MACE-MPA-0 (machine-learned potential) run on Pd5Cu5B2 (F-43m), Ga substituting for B, 1 in 4 finished: substitution energy = -0.26 eV
DFT (PBEsol) run on monoclinic CoNiAl5 intermetallic (Cm, #8) finished: net moment = 0.07 μB/atom
HSE06 hybrid DFT run on orthorhombic PdGa3 intermetallic (Cmcm, #63) finished: calculated band gap = 0.00 eV
DFT (PBEsol) run on L1₂-ordered AgPt3, Au replacing Pt (Au_Pt), 1 out of 24 finished: density of states within about 0.4 eV of the Fermi level = 0.866 states/eV per atom
MACE-MPA-0 (machine-learned potential) run on Ba3Mg2Zn (P4/mmm) finished: bulk modulus = 19 GPa
HSE12+SOC run on Zn5Se2Te3 (Imm2), (100) surface, 6.3 Å film finished: calculated band gap = 2.80 eV
PET-MAD-S 1.6 (machine-learned potential) run on orthorhombic strontium calcium zinc oxide (SrCa2ZnO4) (Cmcm, #63), Hg replacing Zn (Hg_Zn), 1 out of 4 finished: substitution energy = 3.40 eV
HSE06 hybrid DFT run on tetragonal ordered Cd0.25Hg0.25Zn0.5Te (P-4m2, #115), Ga replacing Hg (Ga_Hg), 1 out of 4 (remark: doubtful: it includes the strain energy of another functional's geometry) finished: substitution energy = 0.69 eV
MS-PBEl run on Na4OI2 (I4/mmm), (100) surface, 9.3 Å film (remark: doubtful: it includes the strain energy of another functional's geometry) finished: surface energy = 0.21 J/m2
DFT (PBEsol) run on orthorhombic Fe5PtPdNi3 intermetallic (Amm2, #38), (010) face, t_film = 3.6 Å finished: surface energy = 2.50 J/m2
HSEsol run on orthorhombic hafnium cobalt silicide (HfCoSi2) (Cmcm, #63), (001) face, t_film = 7.8 Å finished: density of states within about 0.2 eV of the Fermi level = 0.318 states/eV per atom
HISS run on Na3Sr3Sb2Bi, (10-10) film, about 14 Å thick (on the ordered crystal's own axes) finished: ionization energy = 3.09 eV
HSE06+D3(BJ) run on trigonal S2Se4Sn2Ta (P3m1, #156), neutral missing Se atom (v_Se) (site 3 of 4), 36 atoms/cell finished: density of states within about 0.4 eV of the Fermi level = 0.208 states/eV per atom
r2SCAN meta-GGA run on monoclinic CrRu2 intermetallic (C2/m, #12) finished: shortest distance between two atoms = 2.544 Å
r2SCAN+SOC run on Zr5Sn3S (P63/mcm), neutral Zr vacancy (17-fold site), 36-atom cell finished: density of states within about 0.4 eV of the Fermi level = 0.469 states/eV per atom
HSE06 hybrid DFT run on calcium zinc gallium silicide (CaZn2GaSi), slab cut parallel to the (100) plane, thickness: approx. 8 Å, indexing: ordered cell, substitution: Sr for outermost Ca finished: calculated band gap = 0.00 eV
DFT (PBEsol) run on tetragonal Rh4CuZn3 intermetallic (I4/mmm, #139), neutral missing Zn atom (v_Zn) (site 2 of 2), supercell size: 32 atoms, reference: pure elements finished: defect formation energy = 2.89 eV
DFT-LDA run on hexagonal MnIr3 intermetallic (P-6m2, #187), (11-20) face, t_film = 4.0 Å finished: density of states within about 0.2 eV of the Fermi level = 1.410 states/eV per atom, spin polarisation near the Fermi level = 1.74 %, largest spin moment on one atom = 2.205 μB
HSE06 hybrid DFT run on rhombohedral NiO (nickel monoxide) (R-3m, #166), Mn replacing Ni (Mn_Ni), 1 out of 14 finished: calculated widest gap near the Fermi level = 3.358 eV, calculated gap between filled and empty levels = 3.358 eV, net spin moment of the cell = 3 μB, largest spin moment on one atom = 4.292 μB; vs lab value: undoped NiO (R-3m): band gap = 4.0 eV (powder, O K-edge x-ray emission and absorption)
DFT (PBEsol) run on ordered Hf0.5Zr0.5SSe, Te replacing S (Te_S) (next to 2 Hf and 1 Zr) in a sheet, 1 out of 12 finished: calculated widest gap near the Fermi level = 0.511 eV, calculated gap between filled and empty levels = 0.511 eV
r2SCAN+SOC run on YAu2Si2 (I4/mmm), In substituting for Si, 1 in 10 finished: density of states within about 0.4 eV of the Fermi level = 0.254 states/eV per atom
PET-OMat-S+D3(BJ) (machine-learned potential) run on CdHg6SeTe2S4 (Cm) finished: bulk modulus = 46 GPa
vdW-DF2 run on Sc2BiSe (R3m) finished: density of states within about 0.4 eV of the Fermi level = 0.616 states/eV per atom
DFT (PBEsol) run on tetragonal LiF (lithium fluoride) (I4/mmm, #139), neutral missing Li atom (v_Li), -1.6% biaxial strain in the (001) plane, 32-atom supercell finished: mean outward shift of the defect site's first shell of neighbours = 0.083 Å, largest shift of a host atom = 0.105 Å
DFT (PBEsol) run on (110)-oriented tetragonal AsBiGa2 surface (I-42d, #122), t_film = 6.4 Å (remark: doubtful) finished: work function = 4.59 eV
DFT (PBEsol) run on Ti2Nb5Pd (I4/mmm) finished: density of states within about 0.4 eV of the Fermi level = 1.399 states/eV per atom
r2SCAN+rVV10 run on rhombohedral C2MgMnO6 (R-3, #148) finished: largest spin moment on one atom = 4.453 μB
HSE06 hybrid DFT run on Br2S2Zr, neutral missing S atom (v_S) (site 2 of 2) in a sheet, 30 atoms/cell finished: height between the outermost atoms = 3.973 Å, largest shift of a host atom = 0.941 Å
optPBE-vdW run on orthorhombic cesium gallium phosphide (CsGaP) (Immm, #71), neutral H interstitial defect (H_i), supercell size: 30 atoms, reference: pure elements (remark: doubtful: it includes the strain energy of another functional's geometry) finished: defect formation energy = 0.07 eV
HSE06 hybrid DFT run on SnSi5 (P1), Ga substituting for Si (site 8 of 10), 1 in 30 (remark: doubtful: the k-mesh, or the interpolation on it, may be too coarse) finished: calculated widest gap near the Fermi level = 0.623 eV
r2SCAN meta-GGA run on rutile TiO2 (P42/mnm), Br substituting for O, 6.25% Br finished: net spin moment of the cell = 1 μB, largest spin moment on one atom = 0.180 μB
HSE06 hybrid DFT run on cubic scandium chromium hydride (Sc2CrH6) (Fm-3m, #225), (111) face, t_film = 15.0 Å finished: calculated band gap = 1.57 eV